Computed values

When Tl3BeF5 in Fm-3m is calculated with r²SCAN+rVV10, the magnetic moment per atom is 0.00 μB/atom.

When rhombohedral Li3MgCuSn2 in R3m is calculated with r²SCAN, the heat of formation is -0.26 eV/atom.

We ran r²SCANh on CaLu2HfO6 in P-1 and found that its heat of formation is -3.73 eV/atom.

When Li2FeSiO4 in Pmn21 is calculated with r²SCAN, the calculated density is 3.29 g/cm3, the energy relative to the most stable decomposition products is 35 meV per atom and the cohesive energy per atom is 5.36 eV/atom.

When hexagonal DyRhIn in P-62m is calculated with PBE, the volume per atom is 21.4 Å³ per atom. Measurements on DyRhIn (P-62m) find a volume of 20.84 Å³/atom (diffraction).

When monoclinic Rb4C12(CO3) in Pm is calculated with r²SCAN+rVV10, the heat of formation is -0.57 eV/atom.

We ran PBE0 on orthorhombic HfO2 in Pca21 and found that its heat of formation is -3.63 eV/atom. Experimentally, HfO2 (P21/c) has a formation enthalpy of -1145 kJ/mol, or -3.955 eV/atom (298 K, Barin thermochemical tables).

When FeGaS3 in Cm (element: Fe) is calculated with PBEsol+U+V (U and V by linear response), the highest PBEsol+U+V on-site magnetic moment is 3.51 μ_B.